Formula & Space group & Case & Method & Remark & Result & expt. \\
\hline
monoclinic TiFeCsO4 & C2, No. 5 & - & r2SCAN+U & - & mass density 3.72 g/cm^3; signed distance to the hull of all other phases (positive above) 10 meV atom⁻¹ & - \\
orthorhombic LiBC3 & Cmmm, No. 65 & - & r²SCAN & - & enthalpy of formation -0.2 eV per atom & - \\
triclinic Ni2KF8 & P-1, No. 2 & - & r2SCAN+rVV10 & the magnetic order is undecided & highest magnetic moment on any atom 0.82 μ_B; magnetization 0.08 T; energy gain of the FM state over the most stable alternative spin configuration 0.0 meV per magnetic atom & - \\
WNiIr & P21/m & - & r²SCAN & - & mass density 17.83 g/cm^3; cohesive energy 6.78 eV per atom; DOS(E_F) 0.77 per eV per atom & - \\
tetragonal AlKSe2 & I4/mcm, No. 140 & - & GGA-PBE & - & enthalpy of formation -1.1 eV per atom & - \\
rhombohedral InZr & R-3m, No. 166 & ISPIN = 1 & r²SCAN & - & atomic volume 22 Å3/atom & - \\
trigonal MnBaO2 & P3_121, No. 152 & transition: Néel & r2SCAN+U fit to orders & - & Curie-Weiss temperature from energy mapping -384 K; magnon bandwidth W from a fit to the energies of magnetic configurations 35 meV; magnon velocity v_m by energy-mapping analysis 11.6 km s⁻¹ & - \\
Tl2HfS3 & C2/m & - & r²SCAN & - & computed direct gap E_g^dir 1.00 eV & - \\
trigonal SnPO3 & P-3, No. 147 & - & r2SCAN+rVV10 & - & magnetic moment 0.0 μB per atom & - \\
tetragonal Cu3Li & P4/mmm, No. 123 & - & GGA-PBEsol & - & atomic volume 12 Å3/atom & - \\
monoclinic vanadyl hydroxide (VO(OH)2) & C2/c, No. 15 & - & r2SCAN+U+rVV10 & the magnetic order is undecided & highest magnetic moment on any atom 0.74 μ_B; magnetization 0.23 T; energy gain of the FM state over the most stable alternative spin configuration 0.0 meV per magnetic atom & - \\
monoclinic Pr3Si2O8Cl & C2/c, No. 15 & - & r²SCAN & - & atomic volume 14 Å3/atom & - \\
monoclinic CuTe2Cl & P2_1, No. 4 & - & r2SCAN+rVV10 & - & magnetic moment 0.0 μB per atom & - \\
monoclinic Pd5As & C2/m, No. 12 & - & GGA-PBE & - & atomic volume 15 Å3/atom & Pd5As (C2): volume = 14.81 Å³/atom (diffraction) \\
2H-tantalum ditelluride & - & - & rev-vdW-DF2 & - & atomic volume 26 Å3/atom & TaTe2 (C2/m): volume = 26.32 Å³/atom (diffraction) \\
Ir2BeSi & P4/mmm & - & r²SCAN & - & mass density 14.73 g/cm^3; signed distance to the hull of all other phases (positive above) 103 meV atom⁻¹; cohesive energy 6.32 eV per atom; DOS(E_F) 0.25 per eV per atom & - \\